Simulation summary

When O3-KCrS<sub>2</sub> ((10-10)-layered antiferromagnetic order) is calculated with GGA-PBE, the largest atomic spin magnetic moment is 2.831 μ_B and the total energy with respect to the ferromagnetically initialized calculation is 40.63 meV per Cr atom. In the lab, KCrS2 (R-3m) shows an ordered moment of 3.04 μB (for Cr, powder neutron diffraction).

We ran DFT-LDA on As1 In2 N1 (space group P3m1, #156) (in the In<sub>2</sub>NP lattice) and found that its calculated E<sub>gap</sub> is 0.00 eV.

We ran GGA-PBE on CdSnO3 (space group R32) (-1.6% biaxial strain in the (11-20) plane) and found that its calculated E<sub>gap</sub> is 0.56 eV. Experimentally, unstrained CdSnO3 (Pnma) has a band gap of 3.0 eV (powder).

We ran DFT-LDA on YAlN2 (space group P4/mmm) (on the lattice of YScN2) (remark: without LO-TO splitting) and found that its highest-frequency Γ mode without LO–TO splitting is 561 1/cm.